Calculated properties

Q: What does PBE+D3(BJ) give for a nanosheet of monoclinic TaWSe<sub>4</sub> [#12] (1 layer)?
A: The average nearest-neighbor distance is 2.557 Å, the thickness d from the bottommost to the topmost atom is 3.412 Å, the lattice constant a is 3.367 Å and the lattice parameter b is 5.843 Å.

Q: What does SevenNet-0 (machine-learned potential) give for rhombohedral ScGa<sub>3</sub>O<sub>6</sub> [#146]?
A: The ΔE<sub>f</sub> is -2.26 eV atom⁻¹.

Task: estimate the PET-OMat-S (machine-learned potential) result for trigonal AgAl [#164].
Answer: ΔE<sub>f</sub> -0.04 eV atom⁻¹

Task: estimate the r²SCAN result for YScGeSiO7 [P1].
Answer: mixing enthalpy with respect to Cm Sc<sub>2</sub>GeSiO<sub>7</sub> and Cm Y<sub>2</sub>GeSiO<sub>7</sub> -4.582 meV/atom

Q: What does HSE06@PBE give for tetragonal digallium pentatelluride [#87]?
A: The calculated width of the largest electronic gap close to E<sub>F</sub> is 1.556 eV and the calculated E<sub>LUMO</sub> − E<sub>HOMO</sub> is 1.556 eV.
In the lab, Ga2Te5 (I4/m) shows a smallest direct gap of 1.36 eV (film, optical absorption corrected for scattering).

Task: estimate the SevenNet-0 (machine-learned potential) result for WMoGeSi3 [Amm2].
Answer: ΔE<sub>f</sub> -0.38 eV atom⁻¹

Q: What does PET-OMat-S (machine-learned potential) give for orthorhombic Zr<sub>2</sub>ScN<sub>3</sub> [#71]?
A: The bulk modulus B is 222 GPa.

Q: What does rev-vdW-DF2 give for monoclinic ordered MoS<sub>1.5</sub>Se<sub>0.5</sub> [#6] (remark: doubtful)?
A: The effective mass of electrons is 0.64 m₀.

Task: estimate the PBEsol result for the (111) surface of Mo [Im-3m] (4.5 Å film).
Answer: average nearest-neighbor distance 2.451 Å, film thickness (nucleus to nucleus) 3.097 Å and smallest interatomic separation 2.391 Å

Q: What does PET-OMat-S+D3(BJ) (machine-learned potential) give for the neutral tungsten vacancy (site 1 of 3) in trigonal W<sub>3</sub>MoSSe<sub>7</sub> [#156] (36-atom cell, from the pure elements)?
A: The ΔE<sub>f</sub> is 4.26 eV.

Q: What does PET-OMat-S (machine-learned potential) give for cubic trisodium bismuthide?
A: The volume per atom is 28.7 Å3/atom.

Task: estimate the PBE result for cubic LuAu<sub>2</sub>In [#225].
Answer: lattice constant a 6.934 Å
When it is measured, a = 6.822 Å (diffraction).

Task: estimate the HSE06@PBE result for the monoclinic Li<sub>2</sub>GaAlO<sub>4</sub> (010) surface [#12] (7.1 Å film).
Answer: electron affinity (EA) 2.77 eV

Q: What does PBEsol give for orthorhombic copper cadmium tin sulphide [#42]?
A: The volume per atom is 20.8 Å3/atom.

Task: estimate the r²SCAN result for a niobium dopant on a hafnium site in tetragonal HfTiZr<sub>2</sub>O<sub>8</sub> [#121] (1 in 5) (remark: doubtful).
Answer: substitution energy E<sub>sub</sub> 3.41 eV

Q: What does PBEsol give for the (10-10) surface plane of quartz (silicon(IV) oxide) [#154] (7.1 Å film) (remark: doubtful: the cell's symmetry or starting geometry may have kept it from a lower structure)?
A: The specific surface energy is 2.57 J/m².
In the lab, it shows a surface energy of 1.03 J/m² (quartz, (10-10) face).

Q: What does PBEsol give for a sheet of 3R-NbSe2 [R3m] (1 layer)?
A: The D(E) averaged from about 0.2 eV below to about 0.2 eV above E<sub>F</sub> is 0.884 states/eV per atom.

Q: What does r²SCAN give for cubic CdH<sub>2</sub> [#225]?
A: The ΔE<sub>f</sub> is 0.52 eV atom⁻¹.

Q: What does PBEsol give for rhombohedral K<sub>2</sub>Pb<sub>3</sub>P [#166] (remark: doubtful: it includes the strain energy of another functional's geometry)?
A: The mixing enthalpy with respect to Fd-3m KPb<sub>2</sub> and Fd-3m KP<sub>2</sub> is -18.61 meV/atom.

Task: estimate the r²SCAN result for the neutral barium vacancy in hexagonal BaAgAs [#194] (24-atom cell, from the pure elements).
Answer: ΔE<sub>f</sub> 4.42 eV

Task: estimate the PBE result for a zirconium dopant on a niobium site in cubic niobium iron antimonide [#216] (1 in 8).
Answer: lattice constant a 5.974 Å, doped-site bond distance d<sub>avg</sub>, averaged over the 4 nearest neighbours 2.643 Å and per-atom volume change ΔV/V<sub>0</sub> 1.057 %

Task: estimate the PBEsol result for a bismuth dopant on a silicon site in hexagonal WSiC<sub>2</sub> [#186] (25% Bi).
Answer: D(E) averaged from about 0.4 eV below to about 0.4 eV above E<sub>F</sub> 0.340 states/eV per atom

Task: estimate the PBEsol result for the tetragonal bismuth oxyselenide (101) surface [#139] (3.7 Å film).
Answer: ionization energy 5.13 eV
Experiment gives Bi2O2Se (I4/mmm) an ionisation energy of 5.1 eV (n-type, valence band level).

Task: estimate the PBE result for the (11-20) surface of GaAlNP [R3m] (5.2 Å film).
Answer: WF 4.51 eV

Task: estimate the r²SCAN+D3(BJ) result for Hg3AsSe3SI [P63mc].
Answer: volume per atom 28.3 Å3/atom

Task: estimate the LDA result for VPBr [P3m1].
Answer: D(E) averaged from about 0.2 eV below to about 0.2 eV above E<sub>F</sub> 0.795 states/eV per atom, mean magnitude of the group velocity on the Fermi surface 1.611 10⁵ m/s, spin polarization near E<sub>F</sub> 70.24 % and largest local magnetic moment (spin contribution) 0.872 Bohr magnetons

Task: estimate the PBE result for La2ScAlO6 [R-3].
Answer: calculated minimum vertical band gap 4.425 eV

Q: What does PBE give for rhombohedral Ga<sub>5</sub>P<sub>2</sub>As<sub>2</sub>Sb [#160]?
A: The lowest optical phonon frequency at Γ (imaginary shown as negative) is 38.02 cm^-1.

Task: estimate the r²SCAN result for the (11-20) surface of PbSb2O6-type CaSb2O6 [P-31m] (5.3 Å film) (remark: doubtful: it includes the strain energy of another functional's geometry).
Answer: specific surface energy 1.46 J/m²

Task: estimate the HSE06@PBE result for a nanosheet of monoclinic HfSSe [#10] (1 layer).
Answer: calculated energy band gap 1.39 eV

Task: estimate the PET-OMat-S+D3(BJ) (machine-learned potential) result for a sheet of ScAsSe2Te [R3m] (2 layers).
Answer: cleavage energy 0.75 J/m²

Q: What does AM05 give for the neutral gallium vacancy in rhombohedral GaAlPSb [#160] (under -2.25% of biaxial strain in the (0001) plane (on the ordered crystal's own axes), 28-atom cell, from the pure elements) (remark: doubtful: it includes the strain energy of another functional's geometry)?
A: The ΔE<sub>f</sub> is 2.11 eV.